{"formula": "Co7O8", "sg": "I-4m2", "xc": "r2SCAN+U", "crystallographic density Dx [g/cm^3]": 4.85}
{"formula": "K3Na(SO4)2", "sg": "P-3m1", "measured": "volume = 14.59 Å³/atom (diffraction)", "xc": "r²SCAN", "cell volume per atom [Å3/atom]": 14}
{"formula": "LiAl(CO3)2", "sg": "R-3", "xc": "HSE", "ΔHf [eV per atom]": -2.0}
{"formula": "K2Ta3I6Cl3", "sg": "C2/m", "xc": "rev-vdW-DF2", "net spin moment [μB per atom]": 0.0}
{"formula": "Sm2MgN4S", "sg": "P4/nmm", "xc": "r2SCAN+rVV10", "remark": "4f moments left out", "net spin moment [μB per atom]": 0.0}
{"formula": "CsCuS", "sg": "Pnma", "xc": "GGA-PBE", "net spin moment [μB per atom]": 0.0}
{"formula": "CsCrTe2", "sg": "R3m", "xc": "r²SCAN", "largest local moment [Bohr magnetons]": 3.29, "μ_0M_s [T]": 0.00, "FM stabilisation energy against the most favourable competing order [meV per magnetic atom]": 0.0}
{"formula": "double perovskite Ba2LuRuO6", "measured": "volume = 14.15 Å³/atom (diffraction)", "xc": "r²SCAN", "cell volume per atom [Å3/atom]": 14}
{"formula": "LiBeN", "sg": "P63/mmc", "xc": "r2SCAN+rVV10", "crystallographic density Dx [g/cm^3]": 2.17, "energy of cohesion [eV per atom]": 4.42}
{"formula": "rutile SnO2", "sg": "P42/mnm", "measured": "shear modulus = 101.8 GPa (cassiterite (rutile structure), 298 K, isotropic average), Young's modulus = 230 GPa (typical, dense ceramic)", "xc": "r²SCAN", "modulus of elasticity in shear [GPa]": 98, "Young's modulus of elasticity [GPa]": 255}
{"formula": "rutile MnF2", "sg": "P42/mnm", "xc": "r2SCAN+rVV10", "maximum altermagnetic spin splitting [eV]": 0.20, "mean altermagnetic band splitting [eV]": 0.049, "energy by which the lowest altermagnetic ordering is favored over its best non-AM competitor [meV per magnetic atom]": 7.7}
{"formula": "CsCd2Zn2Sb3", "sg": "P63/mmc", "xc": "r2SCAN+rVV10", "net spin moment [μB per atom]": 0.0}
{"formula": "Li3AuO3", "sg": "P42/mnm", "xc": "r²SCAN", "electronic dielectric permittivity εel (r2SCAN meta-GGA)": 4.04}
{"formula": "LiScF4", "sg": "Cccm", "xc": "r²SCAN", "crystallographic density Dx [g/cm^3]": 2.32, "formation energy with respect to competing phases [meV atom⁻¹]": 30, "energy of cohesion [eV per atom]": 5.39}
{"formula": "BaCo4Se4", "sg": "I4/m", "case": "double counting: fixed, kelvin: 600", "xc": "PBEsol+DMFT at 600 K with a fixed double counting", "DMFT magnetic-ion character of the band-edge states (lesser of the two edge values, 0 if there is no gap or a broad band defines it) [%]": 0.0}
{"formula": "NiMnO3", "sg": "Pm-3m", "xc": "r²SCAN", "crystallographic density Dx [g/cm^3]": 5.53, "formation energy with respect to competing phases [meV atom⁻¹]": 881, "energy of cohesion [eV per atom]": 4.15, "Fermi-level density of states [per eV per atom]": 0.76}